DFT results

formula	symmetry	case	experiment	method	remark	result
As1 S1 Ta1	P2_1/c	-	-	DFT-HSE06	-	mean density of states in a window of roughly ±0.4 eV centred on EF 0.421 states/eV per atom
Sr4AuGa	P4/mmm	-	-	DFT-HSE06	-	formation energy -0.37 eV/atom
ordered Ba0.25Ca0.75Se	Cmmm	-	-	DFT-r2SCAN	-	total (electronic + ionic) dielectric constant 12.7
ordered W1.5Mo1.5Pt	P-4m2	-	-	EAM (force field)	-	bulk modulus K 157 GPa
Li2PbGeS4	I-42m	-2.4% uniaxial strain along [001]	-	DFT-r2SCAN	-	strain energy 1.287 meV atom⁻¹; σ (uniaxial, tension positive) -0.865 GPa
In4 Lu1 Sc3	I4/mmm	-	-	DFT-r2SCAN	-	lattice parameter a 6.546 Å; cell parameter along the c axis 8.541 Å; density 6.979 g/cm3; nearest-neighbor distance averaged over all atoms 3.149 Å
SrMgIrGa	R3m	-	-	DFT-PBEsol	-	bulk modulus K 53 GPa
Ti4Zr4BiSb3	Amm2	-	-	PET-OMat-S (machine-learned potential)	-	formation energy -0.37 eV/atom
lead metastannate	Cmcm	-	PbSnO3 (Fd-3m): volume = 15.39 Å³/atom (diffraction)	DFT-PBEsol	-	volume 14.0 Å³/atom
ZrC2	P6/mmm	on the lattice of ZrB2	-	N12-SX	-	mean density of states in a window of roughly ±0.2 eV centred on EF 0.249 states/eV per atom; mean magnitude of the group velocity on the Fermi surface 10.01 10⁵ m/s
In1 N4 Sc2 Y1	C2/m	-	-	DFT-PBEsol	-	me* 0.42 mₑ
Al2 Bi1 In1 P2	Cm	-	-	DFT-r2SCAN	-	Hill shear modulus 36.51 GPa; Young's modulus (Voigt–Reuss–Hill average) 92.43 GPa; Poisson's ratio from the Hill-averaged bulk and shear moduli 0.266; longitudinal wave speed cL in a polycrystal 4.893 km s⁻¹; S-wave velocity of the polycrystalline material 2.763 km s⁻¹
Hf1 Mo1 Rh1 Zr1	P4mm	-	-	DFT-PBEsol	-	mean density of states in a window of roughly ±0.2 eV centred on EF 0.823 states/eV per atom; mean magnitude of the group velocity on the Fermi surface 3.391 10⁵ m/s; Hill shear modulus 58.27 GPa; Young's modulus (Voigt–Reuss–Hill average) 157.8 GPa; elastic modulus C11 239.5 GPa; elastic modulus C12 177.7 GPa
As1 La1 Pd1	F-43m	-	-	DFT-PBEsol	-	me* 0.39 mₑ
silver aluminum diselenide	P4_2/m	-	-	WC	-	formation energy -0.49 eV/atom
Ca4 Mg1 S3 Te2	Imm2	-	-	SevenNet-l3i5+D3(BJ) (machine-learned potential)	-	Γ-point frequency of the computational cell's topmost phonon branch 297.9 cm^-1
MoRuSi	I4mm	-	-	RPA@r²SCAN	-	formation energy -0.33 eV/atom
ordered Sn0.375Ge0.25Si0.375	P3m1	at 1.5 gigapascals	-	DFT-HSE06	-	theoretical bandgap energy 0.00 eV
S1 Sc2 Se2	Immm	-	-	DFT-r2SCAN	-	total (electronic + ionic) dielectric constant 20.9
In1 Rh1 Ru1 Sn1	F-43m	-	-	DFT-r2SCAN	without LO-TO splitting	highest-frequency Γ mode without LO–TO splitting 176 cm^-1
tungsten tetraboride	P6_3/mmc	-	-	TM	-	theoretical bandgap energy 0.00 eV
Pb2 S1 Se2 Sn1	P-3m1	-	-	DFT-PBEsol	-	softest optical mode frequency at q = 0 (negative if unstable) 46.77 cm^-1
La2 Na1 O2 S4 Ta1	P1	-	-	vdW-DF2	-	formation energy -2.42 eV/atom
Ba1 Mg1 Pd2 Zn2	P-3m1	biaxially strained by +0.5% in the (11-20) plane	-	DFT-HSE06	-	volume 22.1 Å³/atom